{"compound": "trigonal indium arsenate (InAsO4)", "space_group": "P3121", "method": "MACE-MPA-0 (machine-learned potential)", "bulk modulus K [GPa]": 19}
{"compound": "NbN", "space_group": "I41md", "method": "DFT (PBE)", "bulk modulus K [GPa]": 314, "expt.": "NbN (hexagonal epsilon-NbN, P63/mmc): bulk modulus 373.3 GPa (ceramic, 300 K, ultrasonic interferometry)"}
{"compound": "rhombohedral MgMnC2O6", "space_group": "R-3", "method": "PET-OMat-S (machine-learned potential)", "bulk modulus K [GPa]": 98}
{"compound": "hexagonal Li6CS", "space_group": "P-6m2", "method": "SevenNet-l3i5 (machine-learned potential)", "bulk modulus K [GPa]": 41}
{"compound": "cubic CoFe", "space_group": "Pm-3m", "method": "PET-OMat-S (machine-learned potential)", "bulk modulus K [GPa]": 179, "expt.": "bulk modulus 188 GPa (300 K)"}
{"compound": "Mg3Cu4O7", "space_group": "R3m", "method": "MACE-MPA-0 (machine-learned potential)", "bulk modulus K [GPa]": 121}
{"compound": "monoclinic AuAgIn3", "space_group": "C2", "method": "MACE-MPA-0 (machine-learned potential)", "bulk modulus K [GPa]": 46}
{"compound": "monoclinic GeSi3O8", "space_group": "P2/m", "system": "in the ZrSi3O8 lattice", "method": "DFT (PBE)", "bulk modulus K [GPa]": 149}
{"compound": "wurtzite mercury telluride", "space_group": "P63mc", "system": "in the CdTe lattice", "method": "MACE-MPA-0 (machine-learned potential)", "bulk modulus K [GPa]": 36, "expt.": "unstrained HgTe (zincblende, F-43m): bulk modulus 42.3 GPa"}
{"compound": "w-boron nitride", "method": "DFT (PBE)", "bulk modulus K [GPa]": 372, "expt.": "bulk modulus 375 GPa (synchrotron powder diffraction in a diamond anvil cell to 66 GPa)"}
{"compound": "tetragonal Sr2ScBiO6", "space_group": "P4/mmm", "method": "SevenNet-0 (machine-learned potential)", "bulk modulus K [GPa]": 116}
{"compound": "ScInN2", "space_group": "P4/mmm", "system": "at 6 GPa", "method": "DFT (PBE)", "bulk modulus K [GPa]": 204}
{"compound": "tetragonal Na3AsSe4", "space_group": "P-421c", "method": "PET-OMat-S (machine-learned potential)", "bulk modulus K [GPa]": 19}
{"compound": "cubic ruthenium (Ru)", "space_group": "Fm-3m", "method": "WC", "bulk modulus K [GPa]": 333, "expt.": "Ru (hcp, P63/mmc): bulk modulus 327 GPa"}
{"compound": "hexagonal GaHfN2F", "space_group": "P-6m2", "method": "PET-MAD-S 1.6 (machine-learned potential)", "bulk modulus K [GPa]": 187}
{"compound": "molybdenum (Mo)", "method": "CHGNet 0.3.0 (machine-learned potential)", "bulk modulus K [GPa]": 292, "expt.": "bulk modulus 263 GPa (bcc, polycrystal)"}
{"compound": "rock-salt YTe", "space_group": "Fm-3m", "method": "DFT (PBE)", "bulk modulus K [GPa]": 62, "expt.": "bulk modulus 67 GPa (powder, high-pressure energy-dispersive XRD)"}
{"compound": "rhombohedral perovskite cesium germanium chloride", "system": "in the CsGeBr3 lattice", "method": "DFT (PBEsol)", "bulk modulus K [GPa]": 5}
{"compound": "cubic perovskite calcium titanate", "method": "PET-OMat-S (machine-learned potential)", "bulk modulus K [GPa]": 174, "expt.": "CaTiO3 (orthorhombic perovskite, Pnma): bulk modulus 170.9 GPa (single crystal, single-crystal XRD equation of state)"}
{"compound": "rhombohedral bismuth telluride (Bi2Te3)", "space_group": "R-3m", "method": "r2SCAN+D4", "bulk modulus K [GPa]": 28, "expt.": "bulk modulus 28.1 GPa (powder, equation-of-state fit below 3.2 GPa)"}
{"compound": "orthorhombic Ta3W5", "space_group": "Pmmm", "method": "EAM (force field)", "bulk modulus K [GPa]": 261}
{"compound": "orthorhombic Zn3SSeTe", "space_group": "Imm2", "method": "Stillinger-Weber (force field)", "bulk modulus K [GPa]": 86}
{"compound": "rhombohedral B2NP", "space_group": "R3m", "method": "optB88-vdW", "bulk modulus K [GPa]": 211}
{"compound": "BiTaF8", "space_group": "Cmmm", "method": "PET-MAD-S 1.6+D3(BJ) (machine-learned potential)", "bulk modulus K [GPa]": 54}
{"compound": "Cd5SeTe4", "space_group": "R3m", "method": "PET-OMAD-S (machine-learned potential)", "bulk modulus K [GPa]": 41}
{"compound": "trigonal Cu2AlGaO4", "space_group": "P312", "method": "SevenNet-l3i5 (machine-learned potential)", "bulk modulus K [GPa]": 159}
{"compound": "CoNi2Fe3", "space_group": "P3m1", "method": "PET-OMat-S (machine-learned potential)", "bulk modulus K [GPa]": 182}
{"compound": "trigonal In3PAs2", "space_group": "P3m1", "method": "GFN1-xTB (tight binding)", "bulk modulus K [GPa]": 57}
{"compound": "orthorhombic indium oxide (In2O3)", "space_group": "Fdd2", "method": "PBE+D3(BJ)", "bulk modulus K [GPa]": 133, "expt.": "In2O3 (cubic, Ia-3): bulk modulus 178.9 GPa"}
{"compound": "NaLaHf2O6", "space_group": "P4/mmm", "method": "DFT (PBEsol)", "bulk modulus K [GPa]": 175}
{"compound": "cubic Ca3Au8", "space_group": "Im-3m", "method": "MACE-MPA-0 (machine-learned potential)", "bulk modulus K [GPa]": 42}
{"compound": "tetragonal Al2AsSb", "space_group": "P-4m2", "method": "DFT (PBEsol)", "bulk modulus K [GPa]": 62}